First-principles data

compound	space group	case	method	volume [Å3/atom]	expt.
Hf3Ge2	P4/mbm	-	DFT-PBEsol	18.3	-
SnSi5Ge6	Pmm2, orthorhombic	[010] axis strained uniaxially by +0.75%	DFT (LDA)	21.6	-
In2BAl2As5	R3m, rhombohedral	-	PET-MAD-S 1.6 (machine-learned potential)	23.2	-
Ba3Mg2CdB3O9F3	R3, rhombohedral	-	PBE+D3	14.5	-
CoAuAl	P3m1, trigonal	-	SevenNet-0 (machine-learned potential)	14.4	-
Ba2ZrTiO6	P4mm, tetragonal	input geometry with Cm symmetry	PET-MAD-S 1.6 (machine-learned potential)	13.9	-
galena (PbS)	Fm-3m, cubic	-	SCAN	26.3	volume = 25.86 Å³/atom (120 K, diffraction)
Na2CoAlO4	C2/m, monoclinic	[001] axis strained uniaxially by -2.4%	PET-MAD-S 1.6 (machine-learned potential)	9.2	-